Computed values

- B2 iron monoaluminide: GGA-PBEsol mean density of states in a window of roughly ±0.4 eV centred on EF 1.152 states/eV per atom, degree of spin polarisation around EF -60.26 %, largest local magnetic moment (spin contribution) 0.734 μB [measured: ordered moment 0 μB (for Fe)]
- 1T-platinum diselenide: r²SCAN+rVV10 mean density of states in a window of roughly ±0.4 eV centred on EF 0.185 states/eV per atom, ω_max(Γ) of the simulation cell 227.8 cm^-1
- NaAg2PoF [No. 123]: HSE06 mean density of states in a window of roughly ±0.4 eV centred on EF 0.054 states/eV per atom
- AuAg3 [Fmmm]: GGA-PBEsol mean density of states in a window of roughly ±0.4 eV centred on EF 0.264 states/eV per atom
- Sc2ZrPd2Pt [No. 71]: r²SCAN mean density of states in a window of roughly ±0.4 eV centred on EF 0.506 states/eV per atom, ω_max(Γ) of the simulation cell 229.9 cm^-1
- PdAl [No. 166]: r²SCAN+SOC mean density of states in a window of roughly ±0.4 eV centred on EF 0.308 states/eV per atom
- Be5NbO6 [No. 12]: HSE06 (remark: doubtful: a missing or small moment may come from starting with too little spin, or none) mean density of states in a window of roughly ±0.4 eV centred on EF 0.215 states/eV per atom
- AsP3 [No. 164]: r²SCAN+D3(BJ) mean density of states in a window of roughly ±0.4 eV centred on EF 0.087 states/eV per atom, ω_max(Γ) of the simulation cell 497.4 cm^-1, ΔE_mix vs. P-3m1 P and P-3m1 As 15.67 meV atom⁻¹
- Au6Sb3Te2Se [No. 8]: HSE06 mean density of states in a window of roughly ±0.4 eV centred on EF 0.332 states/eV per atom
- FeCoGe4 [No. 65]: LDA mean density of states in a window of roughly ±0.4 eV centred on EF 0.525 states/eV per atom, degree of spin polarisation around EF 6.38 %, largest local magnetic moment (spin contribution) 0.225 μB
- BaCaIn2N2 [No. 74], on the lattice of BaSrIn2N2: WC mean density of states in a window of roughly ±0.4 eV centred on EF 0.210 states/eV per atom
- Pt2Ni2CuRu3 [No. 69]: HSE06 mean density of states in a window of roughly ±0.4 eV centred on EF 0.820 states/eV per atom, ω_max(Γ) of the simulation cell 272.4 cm^-1, energy of mixing ΔE_mix (reference states: PtNiCu2 and PtNiRu2, both in space group P4/mmm) 50.80 meV atom⁻¹
- Ti6Cd2Cu [No. 69]: r²SCAN+SOC mean density of states in a window of roughly ±0.4 eV centred on EF 0.788 states/eV per atom
- W2TiMoTe8 [No. 187], +1.5% uniaxial strain along [11-20]: LDA mean density of states in a window of roughly ±0.4 eV centred on EF 0.296 states/eV per atom
- NbV3Ni8 [Immm]: r²SCAN mean density of states in a window of roughly ±0.4 eV centred on EF 0.650 states/eV per atom, ω_max(Γ) of the simulation cell 288.2 cm^-1
- HfPt2Ni [No. 123]: LDA mean density of states in a window of roughly ±0.4 eV centred on EF 0.272 states/eV per atom
- FeHfSb2 [No. 164]: GGA-PBEsol mean density of states in a window of roughly ±0.4 eV centred on EF 0.620 states/eV per atom, ω_max(Γ) of the simulation cell 258.0 cm^-1
- Rh3Pt3Au2Zn4 [I4/mmm]: HISS mean density of states in a window of roughly ±0.4 eV centred on EF 0.396 states/eV per atom, energy of mixing ΔE_mix (reference states: Pt3AuZn2 and Rh3AuZn2, both in space group P4/mmm) -14.96 meV atom⁻¹
- Pt3Zn [Fmmm]: LDA mean density of states in a window of roughly ±0.4 eV centred on EF 0.957 states/eV per atom
- CaCo2SiP [No. 42]: OFR2 mean density of states in a window of roughly ±0.4 eV centred on EF 0.615 states/eV per atom
- Y2Mn2IrRuGe4 [C222]: LDA mean density of states in a window of roughly ±0.4 eV centred on EF 0.634 states/eV per atom, degree of spin polarisation around EF -23.57 %, largest local magnetic moment (spin contribution) 2.643 μB
- SrCaPt3Cu [No. 160]: vdW-DF3-opt2 mean density of states in a window of roughly ±0.4 eV centred on EF 0.470 states/eV per atom, energy of mixing ΔE_mix (reference states: Ca2Pt3Cu and Sr2Pt3Cu, both in space group R-3m) 8.873 meV atom⁻¹
- Zr2Pd2LiAg [No. 38]: r²SCAN mean density of states in a window of roughly ±0.4 eV centred on EF 0.479 states/eV per atom, ω_max(Γ) of the simulation cell 450.5 cm^-1
- Ce2FeCo3P4 [No. 21]: PBEsol+SOC mean density of states in a window of roughly ±0.4 eV centred on EF 1.383 states/eV per atom, largest local magnetic moment (spin contribution) 0.633 μB, maximum magnitude of the site-projected orbital moment 0.043 μB, energy of mixing ΔE_mix (reference states: CeFe2P2 and CeCo2P2, both in space group I4/mmm) 11.77 meV atom⁻¹